PET-OMat-S (machine-learned potential) gives GaNbO₄ (No. 216) (-0.75% [110] uniaxial strain) an atomic volume of 25.9 A^3/atom. In experiments on unstrained GaNbO4 (C2), the volume is 12.59 Å³/atom (diffraction).